[PET-OMAD-S (machine-learned potential)] Ti2WCN2 in P3m1: bulk modulus = 274 GPa
[SevenNet-0 (machine-learned potential)] cubic potassium rubidium bismuth iodide K2RbBiI6 in No. 225: formation energy = -1.13 eV per atom
[WC] hexagonal copper monotelluride in No. 194: density of states within about 0.4 eV of the Fermi level = 0.355 states/eV per atom
[GGA-PBEsol] trigonal GeTa4C4Sn in No. 156, [11-20], [1-100] shear strain component = +2.25%: density of states within about 0.2 eV of the Fermi level = 0.309 states/eV per atom, energy relative to the unstrained cell = 0.316 meV/atom, shear stress = 0.220 GPa
[PBE+D3(BJ)] orthorhombic tungsten molybdenum selenide W3MoSe8 in No. 25: volume = 19.8 Å³ per atom
[SCAN] anatase TiO2 in I41/amd, +2% uniaxial strain along [110], other dimensions held: energy relative to the unstrained cell = 3.831 meV/atom, uniaxial stress, positive in tension = 6.417 GPa
[GGA-PBEsol] orthorhombic tantalum titanium silicide TaTiSi2 in No. 65, -1% equibiaxial strain in (001): volume = 14.7 Å³ per atom
[GGA-PBE] rhombohedral CsLiTaNbO6 in No. 160: hole mass (harmonic mean over directions) = 1.681 m_e
[PBE+D3] Ga4SeS3 in P3m1, -0.75% biaxial strain in the (0001) plane: hole mass (harmonic mean over directions) = 0.357 m_e
[GGA-PBE] tetragonal NaBiSSe in No. 109, -1.5% equibiaxial strain in (110): strain normal to the (110) plane = 1.085 %
[GGA-PBE] tetragonal lead titanate in No. 99: formation energy = -2.31 eV per atom [experiment: formation enthalpy = -1191 kJ/mol (single crystal, 298 K, Knudsen effusion mass spectrometry with DSC heat capacities)]
[PBE0] trigonal GaScBN3 in No. 156: calculated band gap = 4.06 eV
[r²SCAN] monoclinic strontium manganese iron oxide Sr4MnFeO6 in No. 9: largest spin moment on one atom = 4.230 μB
[r²SCAN] rhombohedral gallium(II) sulfide in No. 166: calculated band gap = 1.91 eV [experiment: GaS (3-layer polytype, R-3m): band gap = 2.55 eV (film, room-temperature photoluminescence)]
[GGA-PBEsol] 4H-Cu in P63/mmc, +1.5% uniaxial strain along [11-20] (remark: without LO-TO splitting): highest zone-center phonon frequency = 273 cm⁻¹
[HSE03] orthorhombic CsNS in No. 38: calculated band gap = 0.00 eV